Computed values

With rev-vdW-DF2, we obtain for PtBrCl (Cc) a volume of 25.2 Å³/atom.
Calculations on Pb6S5Se (C2/m) with PBEsol yield a volume of 26.2 Å³/atom.
Calculations on M'-yttrium tantalate (P2/c) (pressure: 7.5 GPa) with SevenNet-l3i5 (machine-learned potential) yield a volume of 12.0 Å³/atom. In the lab, YTaO4 (P2/c) at ambient pressure shows a volume of 12.21 Å³/atom (diffraction).
Calculations on B3AlN2As2 (P3m1) with PBEsol yield a volume of 11.1 Å³/atom.
Calculations on strontium tin titanium oxide (Sr2SnTiO6) (P4/mmm) with PBEsol yield a volume of 12.9 Å³/atom.
With MACE-MPA-0 (machine-learned potential), we obtain for CuCo intermetallic (P-6m2) a volume of 11.4 Å³/atom.
With PBE, we obtain for sodium lanthanum zirconium oxide (NaLaZr2O6) (Cmmm) a volume of 13.9 Å³/atom.
With RPBE, we obtain for Mn (Im-3m) (remark: not the ground state; doubtful: the cell isn't fully relaxed) a volume of 11.3 Å³/atom. Measurements on Mn (I-43m) find a volume of 12.21 Å³/atom (298 K, diffraction).